At the r2SCAN0 level, β-beryllium oxide shows a theoretical Eg^dir of 10.44 eV. Experimentally, BeO (P63mc) has a band gap of 10.6 eV.

According to HSE06, ScGaSe2O6F2 (space group Pm) (on the lattice of LuScSe2O6F2) has a theoretical Eg^dir of 4.611 eV.

According to rev-vdW-DF2, YTl2InCl6 (space group R3) (remark: doubtful: it relaxed to a cell whose proportions differ from the given one's by over 8%) has a theoretical Eg^dir of 2.940 eV.

According to revPBE0, MgZnO2 (space group Cmmm) (+1% biaxial strain in the (001) plane, other dimensions held) has a theoretical Eg^dir of 4.507 eV. In experiments on MgZnO2 (alloy, P63mc), the band gap is 4.5 eV (film).

According to HSE06, Pb2ZnSSe2 (space group P-3m1) (on the lattice of Pb2SnSSe2) has a theoretical Eg^dir of 0.924 eV.

According to PBEsol, InTaF6 (space group Fm-3m) has a theoretical Eg^dir of 3.597 eV.

According to HSE06, ordered In0.875Al0.125P (space group F-43m) has a theoretical Eg^dir of 1.712 eV and a hole effective mass (harmonic mean over directions) of 0.219 m0.

At the HSE06+D3(BJ) level, TaNbO2Br4I2 (space group Cm) (-0.8% uniaxial strain along [001]) shows a theoretical Eg^dir of 1.831 eV.

According to DSH, AgBi3O6 (space group P2/m) (on the lattice of CuBi3O6) has a theoretical Eg^dir of 2.128 eV.

According to PBEsol, Ga2TaNbO8 (space group P2) has a theoretical Eg^dir of 3.346 eV.

At the GAM level, Rb2AuBr (space group R-3m) shows a theoretical Eg^dir of 2.782 eV.

According to HSE06, Sn3Cd2HgTe6 (space group P3m1) has a theoretical Eg^dir of 0.993 eV.

According to HLE17, CuC2N3 (copper(I) dicyanamide) (space group Cmcm) (+2% biaxial strain in the (010) plane) has a theoretical Eg^dir of 3.746 eV.

According to HISS, Ga3AlBAs5 (space group R3m) has a theoretical Eg^dir of 1.048 eV.

At the DD-r2SCANH level, Li2In2STe3 (space group C2) shows a theoretical Eg^dir of 2.679 eV.

At the HSE06 level, AlBN2 (space group R3m) shows a theoretical Eg^dir of 5.213 eV.

At the HLE16 level, CaBeAsH (space group P3m1) shows a theoretical Eg^dir of 2.359 eV.

At the HSE06 level, Ga5AlP4As2 (space group P3m1) (+2% uniaxial strain along [11-20], other dimensions held) shows a theoretical Eg^dir of 1.504 eV, an energy relative to the unstrained structure of 3.784 meV per atom and a σ (uniaxial, tension positive) of 2.755 GPa.

At the r2SCAN+D3(BJ)-ATM+SOC level, RbCdYF6 (space group P312) shows a theoretical Eg^dir of 5.886 eV.

According to PBEsol, YNbO4 (yttrium niobate) (space group Cmc2_1) has a theoretical Eg^dir of 3.234 eV. When YNbO4 (C2/c) is measured, the optical gap is 4.1 eV (absorbance spectrum).

According to PBEsol, Hf2HgI2Br2 (space group C2/m) has a theoretical Eg^dir of 0.657 eV.

At the HSE06 level, Cs3PS3 (space group R3m) (-0.75% uniaxial strain along [1-100]) shows a theoretical Eg^dir of 3.473 eV, an energy relative to the unstrained structure of 0.102 meV per atom and a σ (uniaxial, tension positive) of -0.088 GPa.

At the HSE06 level, chalcopyrite Ga0.5Al0.5N (+0.8% biaxial strain in the (100) plane) shows a theoretical Eg^dir of 4.165 eV.

According to rVV10, MgIn2Cl4 (space group C2/m) has a theoretical Eg^dir of 2.732 eV.